Calculated properties

## TiTaNb2N4 (space group P4mm)
PBEsol results
remark: without LO-TO splitting
top optical phonon: 621 cm-1

## 2H-Si, under +0.75% shear between [1-100] and [11-20]
WC results
remark: without LO-TO splitting
top optical phonon: 512 cm-1
measured: unstrained Si (4-layer polytype, P63/mmc): highest zone-centre phonon = 516 cm⁻¹ (powder, Raman at room temperature)

## SrCP2 (space group No. 166)
PET-OMat-S (machine-learned potential) results
remark: without LO-TO splitting
top optical phonon: 1249 cm-1

## Hf-Au-Zn compound HfAu2Zn (space group No. 225)
PBEsol results
remark: without LO-TO splitting
top optical phonon: 130 cm-1

## Ti-Ru-Al compound TiRu3Al2 (space group No. 164)
PET-OMAD-S (machine-learned potential) results
remark: without LO-TO splitting
top optical phonon: 332 cm-1

## Ta-Co-Al compound TaCo2Al (space group No. 123)
PBEsol results
remark: without LO-TO splitting
top optical phonon: 349 cm-1

## rhodium sulfide (RhS2) (space group No. 136)
PBEsol results
remark: without LO-TO splitting
top optical phonon: 440 cm-1

## thallium bismuth sulfide (TlBiS2) (space group No. 166)
PBEsol results
remark: without LO-TO splitting
top optical phonon: 237 cm-1

## Al4PN3 (space group No. 160)
PBEsol results
remark: without LO-TO splitting
top optical phonon: 728 cm-1

## inverse perovskite Ca3NTl
PET-OMAD-S (machine-learned potential) results
remark: without LO-TO splitting
top optical phonon: 265 cm-1

## ordered Sc0.5Al0.5N (space group No. 156), (0001) biaxial strain, ε = +2.4%
AM05 results
remark: without LO-TO splitting
top optical phonon: 635 cm-1

## zinc-blende CdTe (space group F-43m), +3% biaxial strain in the (001) plane
Stillinger-Weber (force field) results
remark: without LO-TO splitting
top optical phonon: 167 cm-1
measured: unstrained CdTe (F-43m): highest zone-centre phonon = 141 cm⁻¹ (Raman scattering)

## Ir-Cu-Al compound IrCuAl2 (space group No. 187)
PBEsol results
remark: without LO-TO splitting
top optical phonon: 352 cm-1

## L12 Ni3Si
LDA results
remark: without LO-TO splitting
top optical phonon: 349 cm-1

## potassium cadmium antimonide (KCdSb) (space group No. 129)
PBEsol results
remark: without LO-TO splitting
top optical phonon: 145 cm-1

## titanium tungsten carbide (TiWC) (space group No. 156)
PET-OMat-S (machine-learned potential) results
remark: without LO-TO splitting
top optical phonon: 672 cm-1

## NaPF6 (space group No. 225), (001) biaxial strain, ε = +4.5%
PBEsol results
remark: without LO-TO splitting
top optical phonon: 805 cm-1

## Ni2AgIn (space group Fm-3m)
PET-OMat-S (machine-learned potential) results
remark: without LO-TO splitting
top optical phonon: 203 cm-1

## GaAlAs2 (space group P-4m2), on the lattice of GaAlP2
PBEsol results
remark: without LO-TO splitting
top optical phonon: 415 cm-1

## β-NiH
PET-OMAD-S (machine-learned potential) results
remark: without LO-TO splitting
top optical phonon: 793 cm-1

## InAlP2 (space group P3m1)
RPBE results
remark: without LO-TO splitting
top optical phonon: 395 cm-1

## Sr-Mg-Bi compound SrMg2Bi2 (space group No. 164)
PBEsol results
remark: without LO-TO splitting
top optical phonon: 226 cm-1

## rocksalt ZrN (space group No. 225)
LDA results
remark: without LO-TO splitting
top optical phonon: 513 cm-1

## hexagonal Li3Sb (space group P63/mmc)
PET-OMAD-S (machine-learned potential) results
remark: without LO-TO splitting
top optical phonon: 424 cm-1